| Compound | Symmetry | System | Theory | Remark | Result | expt. |
|---|---|---|---|---|---|---|
| Ti7Pb | I4/mmm | - | PET-MAD-S 1.6 (machine-learned potential) | - | elastic stiffness constant C44 54.25 GPa; isotropic Poisson ratio (VRH) 0.341 | - |
| YScO4 | Cm | +1% biaxial strain in the (001) plane, other dimensions held | DFT-HSE06 | - | calculated band gap 5.37 eV | - |
| Tl2TeCl4I2 | #87 | - | DFT-r2SCAN | - | bulk elastic modulus 14 GPa | - |
| ScMnPt4 | #216 | - | SevenNet-0 (machine-learned potential) | - | lowest zone-centre optic mode frequency (negative when imaginary) -43.74 cm-1 | - |
| InGa6P4Sb3 | #8 | +1.5% uniaxial strain along [010] | WC | - | V/N 24.5 Å^3/atom | - |
| TaW2Ti4Cu2 | #12 | - | DFT-HSE06 | doubtful: it includes the strain energy of another functional's geometry | formation energy 0.14 eV per atom | - |
| Sc2IrCo | #123 | P4/mmm order with 33% unlike pairs | DFT-PBEsol | - | length of lattice vector a 4.427 Å; lattice constant c 3.151 Å; ρ_calc 9.172 g/cm3; mean NN distance 2.702 Å | - |
| Si3H12AlN | #160 | - | DFT-HSE06 | doubtful: it includes the strain energy of another functional's geometry | formation energy -0.08 eV per atom | - |
| MnCo2Pb | #225 | +1.5% uniaxial strain along [001], other dimensions held | SevenNet-0 (machine-learned potential) | - | strain energy 1.824 meV per atom; uniaxial stress σ (positive in tension) 2.685 GPa | - |
| Au7Ni3 | #12 | - | DFT-r2SCAN | - | V/N 15.5 Å^3/atom | - |
| CaTl2Se2O8 | #166 | - | DFT-HSE06 | doubtful: two programs disagree under PBEsol | harmonic mean of the directional hole effective masses 2.099 mₑ | - |
| YScIn6 | P4/mmm | - | PET-MAD-S 1.6 (machine-learned potential) | - | elastic stiffness constant C44 27.21 GPa; isotropic Poisson ratio (VRH) 0.311; longitudinal sound velocity vl (polycrystalline) 3.465 km/s; transverse sound velocity vt of the polycrystalline aggregate 1.815 km/s; elastic Debye temperature θD 210.9 K | - |
| tetragonal SrMoO4 | - | - | DFT-r2SCAN | - | electron effective mass 2.48 mₑ | - |
| V2CrTi | P4/mmm | - | DFT-PBEsol | - | lowest zone-centre optic mode frequency (negative when imaginary) 170.5 cm-1 | - |
| Sr2MgSO6 | Fm-3m | - | SevenNet-0 (machine-learned potential) | - | Hill-averaged shear modulus GH 76.37 GPa; isotropic Young's modulus in the Voigt–Reuss–Hill (VRH) scheme 195.6 GPa; elastic stiffness constant C11 215.9 GPa; elastic stiffness constant C12 114.7 GPa; elastic stiffness constant C44 100.7 GPa; isotropic Poisson ratio (VRH) 0.280 | - |
| Mn5B2Si | I4/mcm | - | PBEsol+DMFT | - | maximum PM-phase persistent d-shell moment 1.090 Bohr magnetons; largest equal-time local magnetic moment of any d shell 2.168 Bohr magnetons; quasiparticle mass enhancement 2.307 | - |
| Ga5AlAs4Sb2 | #156 | - | PET-OMat-S (machine-learned potential) | without LO-TO splitting | highest-frequency Γ mode without LO–TO splitting 320 cm-1 | - |
| Mg3BN3 | #123 | - | DFT-r2SCAN | - | V/N 10.6 Å^3/atom | Mg3BN3 (P63/mmc): volume = 12.46 Å³/atom (diffraction) |
| HfFe2In | #123 | - | DFT-PBEsol | doubtful | spin-orbit-induced magnetic anisotropy energy (positive for an easy axis) 0.026 meV per atom | - |
| Cu2ZnGeTe4 | #121 | +0.5% biaxial strain in the (110) plane | DFT-r2SCAN | - | strain perpendicular to the (110) plane -0.352 % | - |
| InGa3AlSb5 | Cm | - | LAK | - | harmonic mean of the directional hole effective masses 0.105 mₑ | - |
| Na3FeO4 | #139 | - | DFT-HSE06 | not the ground state | net magnetization 0.62 μB/atom | - |
| VAu3 | Pm-3m | - | MACE-MPA-0 (machine-learned potential) | - | V/N 17.6 Å^3/atom | - |
| half-Heusler MgCuSb | #216 | +3% biaxial strain in the (001) plane, other dimensions held | DFT-r2SCAN | - | DOS within ~0.2 eV of EF 0.118 states/eV per atom; strain energy 16.90 meV per atom; average in-plane stress (tensile positive) 4.366 GPa | - |